Computed values

| formula | symmetry | experiment | functional | remark | result |
|---|---|---|---|---|---|
| tetragonal FeTe | P4/nmm | - | DFT-PBEsol | - | formation energy -0.03 eV/atom |
| Fe2(SeO3)3 | P63/m | - | DFT-PBE | - | spin moment of Fe 3.65 μB |
| lead bromofluoride | P4/nmm | - | revPBE+D3 | - | formation energy -1.67 eV/atom |
| gallium(III) arsenide | - | highest zone-centre phonon 268.2 cm⁻¹ (far-infrared ellipsometry) | vdW-DF-cx | without LO-TO splitting | highest zone-center phonon frequency 261 cm-1 |
| Mg7Si4O14(OH)2 | C2 | Mg7Si4O14(OH)2 (Pmma): volume 9.28 Å³/atom (diffraction) | PBEsol, at 300 K with vibrations, on the crystal relaxed again in that | - | volume 9.5 Å³/atom |
| pyrochlore yttrium dititanate | - | C11 329.5 GPa (single crystal, resonant ultrasound spectroscopy) | r2SCANh | - | isotropic shear modulus 115 GPa; isotropic Young's modulus 291 GPa; isotropic Poisson's ratio 0.269; elastic constant C11 374 GPa; elastic constant C12 128 GPa; elastic constant C13 128 GPa |
| 3R-CuLaO₂ | - | - | revPBE+D3 | the highest polar mode's | TO phonon at Γ 597 cm⁻¹ |
| CdCl2-type manganese dichloride | - | - | r2SCAN+D3 | D3 may have made this false; in its own antiferromagnetic order | net magnetic moment 0.00 μB/atom |
| AsKSe₂ | Cc | - | rev-vdW-DF2 | - | lattice constant a 7.766 Å; lattice constant b 10.439 Å; lattice constant c 12.725 Å; cell angle β 108.72 degrees |
| potassium wolframate | C2/m | - | HSEsol | - | theoretical band gap 6.15 eV |
| CDP | P2₁/m | - | r2SCAN+D4 | - | elastic constant C33 40.4 GPa; elastic constant C44 10.3 GPa; elastic constant C66 10.1 GPa |
| Heusler GeMnRh₂ | - | - | PET-OMat (a learned potential that was trained on PBE), at its own relaxed structure and not DFT's | - | volume 14.0 Å³/atom |